Simulation summary

Ti4IrCo in P4/mmm
functional: PET-OMat-S (machine-learned potential)
average volume per atom: 14.9 A^3/atom

Pd6AgAlGa in Fmm2
functional: HSE06
average volume per atom: 14.9 A^3/atom

Fe4Co6Ni5Pd in P1
functional: PBEsol
average volume per atom: 10.9 A^3/atom

Sc2CuGa2 in C2/m
functional: PET-OMat-S (machine-learned potential)
average volume per atom: 18.2 A^3/atom

Ta2Mo in C2/m
functional: r2SCAN
average volume per atom: 17.1 A^3/atom

SrCrMn2F8 in Cmmm
functional: PBEsol
remark: not the ground state
average volume per atom: 14.5 A^3/atom

Hf2TiSi2 in P4/mbm
functional: SevenNet-0 (machine-learned potential)
average volume per atom: 17.3 A^3/atom

ordered Ta0.5Nb1.5MnRu3 in I4mm
functional: r2SCAN
average volume per atom: 15.3 A^3/atom

Ta2Ti3NbMo10 in Amm2
functional: HSE06
average volume per atom: 15.8 A^3/atom

Cs2TlCl5 in I4mm
functional: PET-MAD-S 1.6 (machine-learned potential)
average volume per atom: 36.6 A^3/atom
experiment: Cs2TlCl5 (Pnma): volume 32.49 Å³/atom (diffraction)

Pb3SnS4 in C2/m
functional: PBEsol
average volume per atom: 25.1 A^3/atom

ordered ScAs0.5Sb0.5 in P4/mmm
functional: PBEsol
average volume per atom: 22.2 A^3/atom

Hf2Pt2AlBi in I-42d
functional: PBEsol
average volume per atom: 20.7 A^3/atom

Ti2Se in C2/m
functional: PET-OMat-S (machine-learned potential)
average volume per atom: 18.3 A^3/atom
experiment: Ti2Se (Pnnm): volume 16.46 Å³/atom (diffraction)

ordered TiPtS3Te0.5Se0.5 in P1
functional: r2SCAN+D3(BJ)
average volume per atom: 20.2 A^3/atom

FeRuPd2Ni4B4 in Amm2
functional: SevenNet-l3i5 (machine-learned potential)
average volume per atom: 9.9 A^3/atom

PbZn3SSe3 in Pmm2
functional: r2SCAN
average volume per atom: 25.2 A^3/atom

BaAg5Zn2 in Immm
functional: PBEsol
average volume per atom: 20.2 A^3/atom

GdCrO3 in Pnma
functional: PBEsol
remark: not the ground state
average volume per atom: 11.0 A^3/atom
experiment: volume 11.13 Å³/atom (diffraction)

Pd2CuAl in Pmmm
functional: HSE06
average volume per atom: 13.7 A^3/atom

Hf8Ti4OsRu3 in I4/mmm
functional: PBEsol
average volume per atom: 17.9 A^3/atom

Nb3As2P in Imm2
functional: MACE-MPA-0 (machine-learned potential)
average volume per atom: 16.8 A^3/atom

NaLiMnI4 in I-4
functional: PBE0-1/3
average volume per atom: 42.2 A^3/atom

LaGa3Al4O12 in Cm
functional: HSE06
average volume per atom: 11.6 A^3/atom